| formula | space group | case | observed | theory | remark | result |
|---|---|---|---|---|---|---|
| In6As5Sb | P3m1 | -1.5% biaxial strain in the (11-20) plane | - | LDA | - | elastic strain energy 4.120 meV per atom; mean in-plane stress σ∥ (positive = tensile) -1.611 GPa |
| Mo2Se3Te | Imm2 | +0.75% biaxial strain in the (010) plane | - | PBE+D3(BJ) | - | elastic strain energy 1.322 meV per atom; mean in-plane stress σ∥ (positive = tensile) 1.456 GPa |
| Cd3Ni3B4O12 | R3 | - | - | PBE+U | - | magnetization M 0.09 μB/atom |
| LiTiPt2 | Fm-3m | - | - | PBEsol | - | heat of formation -0.80 eV per atom |
| SrZrO3 | P4mm | - | - | r2SCAN | - | calculated direct gap Eg,dir 4.257 eV |
| Ti4Si3Ge | Pmmm | - | - | PBE | - | near-Fermi-level density of states (DOS, window half-width ≈ 0.4 eV) 0.638 states/eV per atom; ΔE vs. Fmmm order -2.785 meV per atom |
| GeBi4Te7 | P-3m1 | at 2 GPa | - | r2SCAN | - | mh* (harmonic average over directions) 0.047 m0 |
| Fe2CoNi2 | I4mm | -3.6% uniaxial strain along [001], other dimensions held | - | PBEsol | - | nearest-neighbor distance averaged over all atoms 2.415 Å; smallest first-neighbour distance of cobalt 2.395 Å; first-shell Co bond distance (max.) 2.465 Å |
| Mg2Zn2S3Se | P3m1 | -1.6% biaxial strain in the (0001) plane | - | SevenNet-l3i5+D3(BJ) (machine-learned potential) | - | elastic strain energy 3.849 meV per atom; mean in-plane stress σ∥ (positive = tensile) -1.808 GPa |
| CoCuAl2 | P4/mmm | +3% uniaxial strain along [001] | - | LAK | - | calculated band gap Eg 0.00 eV |
| 3R graphite (C) | - | -2% biaxial strain in the (0001) plane | unstrained C (diamond, Fd-3m): highest zone-centre phonon = 1332 cm⁻¹ (single crystal, T2g, Raman) | rev-vdW-DF2 | without LO-TO splitting | highest-frequency Γ mode without LO–TO splitting 1680 cm⁻¹ |
| B4P2AsSb | Pmm2 | - | - | PBEsol | without LO-TO splitting | highest-frequency Γ mode without LO–TO splitting 733 cm⁻¹ |
| PtRu2Ni | P-6m2 | - | - | PET-OMat-S (machine-learned potential) | - | G_VRH 98.84 GPa; polycrystalline Young's modulus (Hill) 263.5 GPa; elastic stiffness constant C11 418.6 GPa; elastic stiffness constant C12 198.9 GPa; elastic stiffness constant C13 180.2 GPa; elastic stiffness constant C33 410.9 GPa |
| SnSi3 | P3m1 | - | - | PBE | - | softest optical mode frequency at q = 0 (negative if unstable) 69.53 cm⁻¹ |
| Ti4Co5Ni | P4/mmm | +1% biaxial strain in the (110) plane | - | PET-OMat-S (machine-learned potential) | - | average volume per atom 12.9 Å^3/atom |
| Pt2Ni2SiGe3 | Pm | +3% biaxial strain in the (001) plane | - | PET-OMat-S (machine-learned potential) | - | average volume per atom 15.3 Å^3/atom |
| InGa2PAs2 | P3m1 | - | - | PET-OMAD-S (machine-learned potential) | - | average volume per atom 23.6 Å^3/atom |
| chalcopyrite MgSiP2 | - | +3% biaxial strain in the (001) plane | unstrained MgSiP2 (I-42d): electronic permittivity = 7.622 (single crystal, along c, ellipsometry) | PBE | doubtful | average ε∞ 8.803; mean long-wavelength refractive index 2.967 |
| Na3Cd | Fm-3m | - | - | LDA | - | average volume per atom 25.1 Å^3/atom |
| Mg2GaAl3O8 | Cm | +1.2% uniaxial strain along [010] | - | MACE-MPA-0+D3(BJ) (machine-learned potential) | - | average volume per atom 10.2 Å^3/atom |
| GeSi3 | P2/m | -0.8% biaxial strain in the (100) plane | - | SevenNet-0 (machine-learned potential) | - | elastic strain energy 1.338 meV per atom; mean in-plane stress σ∥ (positive = tensile) -1.275 GPa |
| Fe9Ga2Si | I4/mmm | - | - | PET-OMat-S (machine-learned potential) | - | softest optical mode frequency at q = 0 (negative if unstable) 110.2 cm⁻¹ |
| CaMn2SbBi | P3m1 | -1.6% uniaxial strain along [11-20] | - | PET-OMat-S (machine-learned potential) | - | average volume per atom 27.0 Å^3/atom |
| anatase (TiO2) | - | -1.5% biaxial strain in the (001) plane | unstrained TiO2 (I41/amd): volume = 12.01 Å³/atom (diffraction) | PBEsol | - | average volume per atom 11.3 Å^3/atom |